DFT results

* FeCo9 (P4/m): GGA-PBEsol phonon-limited resistivity at 300 K along the best direction 2.47 μΩ cm, mean spin polarisation of a current that phonons alone scatter 92 %, size of the mean spin polarisation of a current that phonons alone scatter 92 %, largest spin polarisation along any direction of a current that phonons alone scatter 93 %
* PtS (P42/m), (121) surface: r²SCAN ionization energy 5.61 eV
* Ca$_{11}$Si$_2$N$_{10}$ (#8), spin-restricted: r²SCAN calculated least direct gap 0.78 eV
* LaB2N3 (P21), (100) surface: r²SCAN surface energy 1.00 J/m2
* Bi$_7$Ga$_2$O$_{11}$ (#9): r²SCAN least plasma energy over polarisations 0.04 eV, ratio of the second-greatest to the greatest of the three principal plasma energies 0.99, share of sunlight that a flat surface absorbs 72 %, transmittance of daylight through a film 200 nm thick 4 %, plasmonic quality −ε1/ε2 at 555 nm 0.00, reflectance at 555 nm 24 %
* AuI (#138): r²SCAN volume 34.6 Å³/atom; vs experiment: volume 32.48 Å³/atom (diffraction)
* Mg$_3$VS$_4$ (#221): r2SCAN+rVV10 bulk modulus 84 GPa
* KTlAl$_2$O$_4$ (#61): HSE calculated least direct gap 4.09 eV
* Te3S (P3121), (11-20) surface: r2SCAN+rVV10 surface energy 0.26 J/m2
* sinoite (Si$_2$ON$_2$): r²SCAN density 2.81 g/cm³, energy above competing phases -27 meV/atom, cohesive energy 6.17 eV/atom; vs experiment: density 2.81 g/cm³ (orthorhombic, theoretical (full) density)
* Cu$_2$CdSiS$_4$ (#121), temperature: 600, bands: hse06, carriers: holes, doping: 21: strained cells' levels (r2SCAN, without spin-orbit coupling) holes' deformation potential 0.9 eV
* Ti$_5$CN$_4$ (#87): r²SCAN bulk modulus 289 GPa